When the neutral Al vacancy in Al3FeLu2 [R-3m, #166] (24-atom host supercell) is calculated with PBE, the density of states within about 0.4 eV of the Fermi level is 0.819 states/eV per atom, the spin polarisation near the Fermi level is -20.83 %, the net spin moment of the cell is 7.273 μB and the largest spin moment on one atom is 2.059 μB. When O at the F position in cubic perovskite CdCsF3 [Pm-3m, #221] (O doping level: 8.33%) is calculated with PBEsol, the lattice constant a is 4.469 Å, the mean distance from the doped site to its 2 nearest neighbours is 2.205 Å and the change in volume per atom is 0.172 %. We ran LAK on Hf2MgO5(010) surface [Cmcm, #63] (film 10.3 angstroms in thickness) and found that its ionization potential is 7.6 eV. We ran SevenNet-0 (machine-learned potential) on the neutral O vacancy (site 2 of 2) in ordered Hf0.5Zr0.5GeO4 [I-4, #82] (pure-element reservoirs, 24-atom supercell) and found that its defect formation energy is 4.0 eV. When a nanosheet of Sc2Ge2S5 is calculated with LAK, the ionization potential is 6.3 eV. When neutral interstitial N in Cu (pure-element reservoirs, 27-atom supercell) is calculated with PET-MAD-S 1.6 (machine-learned potential), the defect formation energy is 2.0 eV. As measured, unstrained Bi2Se3 (rhombohedral tetradymite-type, R-3m) has a = 4.136, c = 28.615 Å (hexagonal setting). When rhombohedral Bi2Se3 [R-3m] (under -1% of biaxial strain in the (0001) plane) is calculated with PBE+D3(BJ), the lattice constant a is 4.104 Å and the lattice constant c is 28.62 Å. When the neutral Zr vacancy in C15 Mo2Zr (24-atom host supercell) is calculated with AM05, the density of states within about 0.4 eV of the Fermi level is 0.858 states/eV per atom. We ran PBEsol on ordered In0.4Ga0.2Al0.4As0.2Sb0.8 [C2, #5] and found that its energy of formation is -0.1 eV per atom. We ran PBE on FeSi-type MnSi(001) surface (film 6.8 angstroms in thickness) and found that its density of states within about 0.2 eV of the Fermi level is 0.604 states/eV per atom, its spin polarisation near the Fermi level is -30.24 % and its largest spin moment on one atom is 2.685 μB. We ran LDA on AlGaO3(0001) surface [R-3, #148] (film 8.8 angstroms in thickness) and found that its ionization potential is 7.0 eV. We ran r2SCAN on ordered Na0.5Li0.5CuO [Immm, #71] and found that its energy of formation is -1.2 eV per atom. When ordered Hg0.5Zn0.5Se0.5Te0.5(11-20) surface [P3m1, #156] (film 10.8 angstroms in thickness) is calculated with PBEsol+D3(BJ) (remark: doubtful: it includes the strain energy of another functional's geometry), the surface energy is 0.4 J/m². We ran LDA on a neutral Zn vacancy in zinc-blende ZnS [F-43m] (32-atom cell, Zn-rich) (remark: doubtful: it includes the strain energy of another functional's geometry) and found that its defect formation energy is 4.2 eV. When the (11-20) surface of Cd2NF [R-3m] (5.2 Å film) is calculated with PBEsol, the work function is 4.7 eV. We ran AM05 on Ta2RuFePb4O12 [I4/mmm, #139] and found that its net moment is 0.3 μB per atom.